Calculated properties

| crystal | symmetry | case | experiment | theory | computed Eg [eV] |
|---|---|---|---|---|---|
| FeRh2S4 | P-1, No. 2 | -1% uniaxial strain along [001] | - | DFT-PBEsol | 0.0 |
| Nb3Ru4Cu | I4/mmm, No. 139 | - | - | DFT-PBEsol | 0.0 |
| Y3Ir2AgIn3 | P-62m, No. 189 | - | - | DFT-PBEsol | 0.0 |
| La2Ru3Pd4 | Fmmm, No. 69 | - | - | DFT-HSE06 | 0.0 |
| Mg4S2SeTe | P3m1, No. 156 | -2% biaxial strain in the (0001) plane | - | HSE06@PBE | 2.1 |
| PbCd2ZnSe4 | Pm, No. 6 | - | - | optB88-vdW | 0.4 |
| CsCuF6 | R-3, No. 148 | - | - | r2SCAN+D3(BJ) | 1.3 |
| β-TeO2 | - | +1.6% uniaxial strain along [001], other dimensions held | unstrained TeO2 (Pbca): optical gap 3.7 eV (optical absorption) | DD-r2SCANH | 4.2 |
| Pb2AlNbO6 | Fm-3m, No. 225 | +2.4% uniaxial strain along [110] | - | DD-RSH-CAM | 4.3 |
| MgZn2O3 | P-3m1, No. 164 | - | MgZn2O3 (alloy, P63mc): band gap 3.99 eV (film, optical transmission) | HLE16 | 3.1 |
| Zn2HgSe3 | P1 | - | - | DFT-HSE06 | 1.0 |
| RbKPb2Bi2 | P3m1, No. 156 | - | - | DFT-HSE06 | 0.4 |